## S7Se3Sn4Zr in P3m1
r2SCAN+rVV10 results
lattice constant a: 3.709 Å
lattice constant c: 30.08 Å
density: 4.759 g/cm³
mean distance to the nearest neighbour: 2.603 Å

## tetragonal InTe in I4/mcm, -0.8% biaxial strain in the (100) plane
GGA-PBEsol results
volume: 30.2 Å³ per atom
measured: unstrained InTe (Fm-3m): volume 29.22 Å³/atom (diffraction)

## FeIr2Al4 in P4/mmm
SCAN results
remark: doubtful: it includes the strain energy of another functional's geometry
energy relative to the I4/mmm order: -13.63 meV/atom

## CdPb5S3Te3 in P3m1
HSE results
onset of strong absorption (10 per μm): 1.653 eV
reflectance at 589 nm: 50.94 %
refractive index at 589 nm: 5.546
extinction coefficient at 589 nm: 1.539
refractive index at 193 nm: 1.188
extinction coefficient at 193 nm: 1.578

## Al3CoIrNiZr3 in P-6, +2.4% biaxial strain in the (0001) plane
GGA-PBEsol results
volume: 16.1 Å³ per atom

## Cu3NO4 in P-3m1
rev-vdW-DF2 results
formation energy: -0.16 eV per atom

## ordered Ga0.5Sc0.5N in P-3m1
MACE-MPA-0+D3(BJ) (machine-learned potential) results
volume: 12.0 Å³ per atom

## CMgZr3 in Pm-3m
SCAN results
formation energy: -0.43 eV per atom

## GeLi2MgS4 in I-42m
MACE-MPA-0 (machine-learned potential) results
bulk modulus: 39 GPa

## CaNiSi2 in P63/mmc
HISS results
remark: without LO-TO splitting
highest zone-center phonon frequency: 350 cm⁻¹

## CH4N2Se in P21212
DFT-LDA results
remark: doubtful
hole mass (harmonic mean over directions): 1.540 m_e

## CdSSeSn in Pmmn
GGA-PBEsol results
remark: without LO-TO splitting
highest zone-center phonon frequency: 192 cm⁻¹

## PtS8SnTi2 in P3m1, -0.8% biaxial strain in the (0001) plane
GFN1-xTB (tight binding) results
remark: doubtful: it relaxed to a cell whose proportions differ from the given one's by over 8%
volume: 16.9 Å³ per atom

## FeMnNi6 in P4/mmm, +1.2% shear strain between [110] and [001]
GGA-PBEsol results
mean distance to the nearest neighbour: 2.454 Å
shortest distance from Ni to its first shell of neighbours: 2.439 Å
longest distance from Ni to its first shell of neighbours: 2.515 Å

## Ru5Si4Zr in P4/mmm, +2.25% shear strain between [001] and [100]
mBEEF results
density of states within about 0.2 eV of the Fermi level: 0.354 states/eV per atom

## Y6P2SbAs3 in Cm
HSE results
density of states within about 0.4 eV of the Fermi level: 0.086 states/eV per atom

## AgCu5Ni2 in Pmm2, -1% uniaxial strain along [100]
r²SCAN results
lattice constant a: 2.573 Å
lattice constant b: 3.516 Å
lattice constant c: 10.48 Å
density: 9.505 g/cm³
mean distance to the nearest neighbour: 2.493 Å
shortest distance from Ag to its first shell of neighbours: 2.573 Å

## YTaO4 in P-4m2, at 7.5 GPa
r²SCAN results
remark: doubtful
mean electron effective mass: 0.91 electron masses

## Ni2Y2Zn in Immm, +0.75% shear strain between [100] and [010]
DFT-LDA results
density of states within about 0.2 eV of the Fermi level: 0.662 states/eV per atom
energy relative to the unstrained cell: 0.164 meV/atom
shear stress: 0.414 GPa

## RbLiCrO4 in P63
GGA-PBEsol results
formation energy: -2.08 eV per atom

## ordered Sr0.5Ca0.5Y2O4 in F-43m
PET-MAD-S 1.6 (machine-learned potential) results
volume: 16.3 Å³ per atom

## β-SiZr, +1.5% uniaxial strain along [100]
DFT-LDA results
volume: 17.1 Å³ per atom
measured: unstrained SiZr (Cmcm): volume 17.49 Å³/atom (diffraction)

## CoIrV2 in R-3m
r²SCAN results
remark: not the ground state; doubtful
volume: 13.2 Å³ per atom

## Hg2Cd4S3Se3 in P3m1, +1.6% biaxial strain in the (0001) plane
B3LYP results
theoretical smallest direct gap: 1.202 eV